tetragonal beryllium zinc sulfide (BeZn3S4) (I-42m) by r2SCAN+rVV10 => average volume per atom 18 Å^3/atom
monoclinic Ti-Nb-Co compound TiNbCo16 (C2/m) by DFT-r2SCAN (remark: doubtful) => average volume per atom 11 Å^3/atom
tetragonal Cu-Sn compound Cu3Sn (I4/mmm) by r2SCAN+SOC => average volume per atom 14 Å^3/atom [experimental value: Cu3Sn (Cmcm): volume 14.29 Å³/atom (293 K, diffraction)]
cubic Mg-Pd-Cu compound MgPd2Cu (Fm-3m) by DFT-PBEsol => average volume per atom 14 Å^3/atom